Computed values

When KCrGeO$_{4}$ (No. 198) is calculated with PBE+U, the magnetic moment is 0.43 Bohr magnetons per atom.
When silver copper manganese arsenide (AgCuMn$_{2}$As$_{2}$) (No. 6) (ε_[100] = -1.5%, uniaxial) is calculated with PBE, the magnetic moment is 0.00 Bohr magnetons per atom.
We ran rev-vdW-DF2 on zinc iron oxide (ZnFeO$_{2}$) (No. 123) and found that its magnetic moment is 0.74 Bohr magnetons per atom.
We ran PBEsol on indium chromium fluoride (InCrF$_{4}$) (No. 215) (fixed InTiF$_{4}$ cell) and found that its magnetic moment is 0.50 Bohr magnetons per atom.
When lithium copper manganese sulfide (LiCuMn$_{4}$S$_{8}$) (No. 216) is calculated with r2SCAN, the magnetic moment is 0.99 Bohr magnetons per atom.
When Fe2PtNi5 (Pmmm) is calculated with MS2, the magnetic moment is 1.32 Bohr magnetons per atom.
When NaGd$_{3}$GeS$_{7}$ (No. 173) is calculated with PBE+U, the magnetic moment is 1.75 Bohr magnetons per atom.
We ran PBE on intermetallic Fe$_{5}$Co$_{3}$PtNi (No. 38) ((001) in-plane biaxial strain of -2%) and found that its magnetic moment is 1.86 Bohr magnetons per atom.
When intermetallic Ti$_{5}$FeSn$_{2}$ (No. 38) (P = 15 GPa) is calculated with rVV10, the magnetic moment is 0.09 Bohr magnetons per atom.
In the lab, CaIrO3 (Cmcm) at ambient pressure shows a saturation moment per atom of 0.008 μB (polycrystal, 5 K, SQUID magnetometry). When post-perovskite CaIrO$_{3}$ (P = 12 GPa) is calculated with PBEsol (remark: doubtful), the magnetic moment is 0.08 Bohr magnetons per atom.
We ran PBEsol on spinel GeNi$_{2}$O$_{4}$ and found that its magnetic moment is 0.57 Bohr magnetons per atom.
We ran PBE on intermetallic FeMo$_{2}$ (No. 164) (ordering with P-3m1 symmetry, 67% of pairs unlike) and found that its magnetic moment is 0.67 Bohr magnetons per atom.
When iron technetium oxide (Fe$_{2}$Tc$_{2}$O$_{7}$) (No. 141) is calculated with PBE+U, the magnetic moment is 0.00 Bohr magnetons per atom.
When PtNiCu2 (Pmm2) is calculated with PBEsol, the magnetic moment is 0.08 Bohr magnetons per atom.
When Rb2VPAs (Immm) (at 1.5 GPa) is calculated with PBE, the magnetic moment is 0.40 Bohr magnetons per atom.
When barium lanthanum nickel sulfide (BaLaNi$_{2}$S$_{6}$) (No. 225) (fixed CaLaNi$_{2}$S$_{6}$ cell) is calculated with PBEsol, the magnetic moment is 0.00 Bohr magnetons per atom.